MnNiPtAl [F-43m] was studied in PBEsol+DMFT, where its max. long-lived d moment (PM state) equals 3.692 Bohr magnetons and its largest unscreened (instantaneous) d-shell local moment equals 3.821 Bohr magnetons. Within DFT-r2SCAN, InZn2CuSr [Imm2] is found to have a density of states within about 0.2 eV of the Fermi energy of 0.498 states/eV per atom, an unscreened plasma energy averaged over polarisation directions of 6.005 eV and a ⟨ρλ⟩ (orientational average) of 11.20 10⁻¹⁶ Ω m². Within r2SCAN+SOC, Sr3AsBr3 [Pm-3m] is found to have an electron effective mass of 0.41 m₀. ZnCuIr2 [P4mm] (-1.5% uniaxial strain along [100]) was studied in optB88-vdW, where its density of states within about 0.2 eV of the Fermi energy equals 0.702 states/eV per atom, its mean Fermi velocity ⟨v_F⟩ equals 3.588 10⁵ m/s, its energy difference ΔE with respect to the unstrained lattice equals 2.692 meV atom⁻¹ and its σ_uniaxial (tensile > 0) equals -4.396 GPa. Within DFT-r2SCAN, Pd2NbP2 [P-3m1] is found to have a c-axis resistivity–mean free path product of 9.513 10⁻¹⁶ Ω m². ZnAu2Sr2Si5 [Amm2] (+1% uniaxial strain along [100], other dimensions held) was studied in DFT-PBEsol (remark: without LO-TO splitting), where its highest-frequency Γ mode without LO–TO splitting equals 345 cm⁻¹. Cs2TaOBr3Cl2 [Fmm2] was studied in DFT-r2SCAN, where its average distance from Br to the nearest atom equals 2.664 Å. PtSe2O8 [C2/m] was studied in r2SCAN+D3(BJ) (remark: doubtful: it relaxed to a cell whose proportions differ from the given one's by over 8%), where its maximum zone-centre vibrational frequency of the computational cell equals 1017 cm⁻¹. Al4InAs3P2 [Imm2] was studied in DFT-HSE06 (remark: doubtful: it includes the strain energy of another functional's geometry), where its E_f equals -0.60 eV/atom. ZnHfN2 [P3m1] (+3% uniaxial strain along [0001]) was studied in rev-vdW-DF2, where its energy difference ΔE with respect to the unstrained lattice equals 10.75 meV atom⁻¹ and its σ_uniaxial (tensile > 0) equals 9.605 GPa. Rb3CsHFBr2 [Pm] was studied in DFT-PBEsol, where its static dielectric constant equals 7.9. Within DFT-PBEsol, AuRbCsBr [F-43m] is found to have a C44 of 7.91 GPa, a Poisson's ratio (Hill) of 0.259, a polycrystalline longitudinal sound velocity of 2.176 km s⁻¹, a transverse wave speed c_T in a polycrystalline solid of 1.242 km s⁻¹ and a Debye characteristic temperature from elastic data of 124.6 K. FePTe [P2_1/c] was studied in DFT-HSE06, where its density equals 7.303 g/cm^3, its average nearest-neighbor distance equals 2.315 Å, its a-axis length equals 5.994 Å, its unit-cell edge length b equals 5.933 Å, its unit cell dimension c equals 5.986 Å and its cell angle beta (conventional cell) equals 113.6 °. Within DFT-PBEsol, SrIn2O4 (strontium indate) [Pnma] (+2.4% uniaxial strain along [001]) is found to have a minimum optical phonon frequency ω_min at the Γ point (imaginary modes negative) of 67.32 cm⁻¹, an average ε_∞ of 4.707 and a directionally averaged long-wavelength refractive index of 2.169. FeB-type TiSi [Pnma] (+0.5% biaxial strain in the (001) plane) was studied in DFT-PBEsol, where its minimum optical phonon frequency ω_min at the Γ point (imaginary modes negative) equals 171.2 cm⁻¹. CuLuSi [P6_3mc] was studied in DFT (LDA), where its density of states within about 0.2 eV of the Fermi energy equals 0.177 states/eV per atom. Within DFT-PBEsol, BaSrCuZn [R3m] (on the lattice of BaSrPtZn) is found to have a c-axis resistivity–mean free path product of 24.84 10⁻¹⁶ Ω m². V4SiGe3 [R3] was studied in LAK (remark: doubtful: it includes the strain energy of another functional's geometry), where its E_f equals -0.25 eV/atom. Within WC, AlAu2Ce [Fm-3m] (on the lattice of CeAu2In) (remark: doubtful: the average over energy may be far from the value at the Fermi level itself, and can even change the other way) is found to have a density of states within about 0.2 eV of the Fermi energy of 1.494 states/eV per atom. SrNiBr6 [R-3m] was studied in PET-MAD-S 1.6 (machine-learned potential) (remark: without LO-TO splitting), where its highest-frequency Γ mode without LO–TO splitting equals 274 cm⁻¹. Within GW (G₀W₀@PBEsol), 3R-silver gallium oxide is found to have a computed electronic band gap of 1.71 eV. Experiment gives it a band gap of 2.5 eV (3-layer polytype, powder, diffuse reflectance). Within rMS-RPBEl, ZrRb2Cl2I4 [C2/m] (+1.5% biaxial strain in the (001) plane, other dimensions held) is found to have a computed direct band gap of 2.380 eV. Ga2Al3Sb2As3 [Cm] (-1% biaxial strain in the (001) plane) was studied in PET-OMAD-S (machine-learned potential) (remark: without LO-TO splitting), where its highest-frequency Γ mode without LO–TO splitting equals 352 cm⁻¹. Within DFT-r2SCAN, Au2AgAsS4 [I-42m] is found to have an E_f of 0.00 eV/atom. Zn3PbTeSSe2 [Cm] was studied in MACE-MPA-0 (machine-learned potential), where its E_f equals -0.52 eV/atom. Y2Sc2Se3S [Pm] was studied in DFT-r2SCAN (remark: without LO-TO splitting), where its highest-frequency Γ mode without LO–TO splitting equals 324 cm⁻¹. Within DFT-r2SCAN, Al3NbTi2 [P-6m2] is found to have an intrinsic resistivity at 300 K of 47.4 micro-ohm cm. PtHfSSe3 [P3m1] was studied in HSE06+D3(BJ), where its E_f equals -1.07 eV/atom. WMoZrO8 [P3m1] was studied in RS-DDH, where its computed electronic band gap equals 5.87 eV. Within M06-SX, K4HClBr2 [P2/m] is found to have a computed direct band gap of 5.159 eV. Within DFT-r2SCAN, Pt4Cu [I4/m] (-1.6% biaxial strain in the (001) plane) is found to have a computed electronic band gap of 0.00 eV. RhMg2 [P-3m1] was studied in DFT-r2SCAN, where its c-axis resistivity–mean free path product equals 12.81 10⁻¹⁶ Ω m².